Calculations on the Ti3Zn2N (221) surface in P4_132 with RPBE (remark: on the Zn side of (221), next to Ti) yield a RPBE dissociative adsorption energy of N2 (adjacent fragments) of -3.92 eV. Calculations on the Ag2HgSiTeSe3 (010) surface in Cm with r²SCAN (remark: on (010), C next to Ag, H to Ag and Se) yield a r2SCAN CH4* dissociation barrier of 1.97 eV, an energy barrier for dissociating gaseous CH4 on the surface (r²SCAN) of 1.847 eV and a CH4 dissociation TS energy (r2SCAN) of 1.85 eV. With r²SCAN+U+rVV10, we obtain for Fe2WO6 in Pbcn a V/N of 10.5 Å³/atom. As measured, it has a volume of 10.59 Å³/atom (diffraction). Calculations on Sr4ZrO6 in R-3c with r²SCAN yield a net spin moment of 0.00 μB/atom. Calculations on Mg7Pd2Ga2 in C2/m with r²SCAN yield a net spin moment of 0.00 μB/atom. With r²SCAN, we obtain for HfNb2Re in Immm a V/N of 17.8 Å³/atom. Calculations on the Mg36TcIr17 (101) surface in P4/mmm with PBEsol yield a work function of 3.82 eV. Calculations on HgIn4As4Se in R3m with r²SCANh yield a net spin moment of 0.00 μB/atom. Calculations on V9Fe3Ga4 in P-43m with r²SCAN yield a density ρ of 7.14 g/cm3, a decomposition energy (negative if stable) of 60 meV/atom, an E_coh per atom of 4.40 eV/atom and a density of states at the Fermi level of 0.12 per eV per atom. Calculations on FeIrO4 in Cmmm with r²SCAN yield a modulus of rigidity (G) of 92 GPa and a modulus of elasticity of 242 GPa. With r²SCAN, we obtain for Sr7Au3 in P63mc a net spin moment of 0.00 μB/atom. With r²SCAN, we obtain for Sc6GeS4 in Cmcm a modulus of rigidity (G) of 49 GPa and a modulus of elasticity of 125 GPa. Calculations on a neutral selenium vacancy defect (Vac_Se) in BaGdCuSe3 in Cmcm (Se-rich limit) with r²SCAN+rVV10 yield a formation energy of 4.06 eV. Calculations on the (111) surface of Ba2CaMoO6 in Fm-3m (slab: large) with the study of adsorption in HSE06 (starting from r²SCAN's structures) yield an E_ads of CO (HSE06) of -1.39 eV. With r²SCAN, we obtain for ScNi4P3 in Amm2 a net spin moment of 0.00 μB/atom. Calculations on In5As3Se3 in Pmm2 with r²SCAN yield a density ρ of 5.27 g/cm3, a decomposition energy (negative if stable) of 10 meV/atom and an E_coh per atom of 3.08 eV/atom. Calculations on ZrFe2Si2 in Pbcm with r²SCAN yield a modulus of rigidity (G) of 98 GPa and a modulus of elasticity of 244 GPa. Calculations on Bi2SnSe4 in R-3m with HSE06 yield a calculated electronic band gap of 0.74 eV. With r²SCAN, we obtain for Ni2PtSi4 in C2/m a modulus of rigidity (G) of 81 GPa and a modulus of elasticity of 211 GPa. Calculations on HfRhGa in P-62m with r²SCAN yield a net spin moment of 0.00 μB/atom. With r²SCAN, we obtain for Y4Te3 in Cmmm a bulk elastic modulus of 59 GPa. With r²SCAN+U, we obtain for the Sr16Co7ScNb8O48 (111) surface in Fm-3m (spin polarization neglected) a surface energy γ of 1.78 J/m². Calculations on V2W4Mo3 in I4/mmm with r²SCAN yield a modulus of rigidity (G) of 108 GPa and a modulus of elasticity of 286 GPa. With r²SCAN, we obtain for NdMg4Ga2 in Cmmm a heat of formation of -0.35 eV/atom.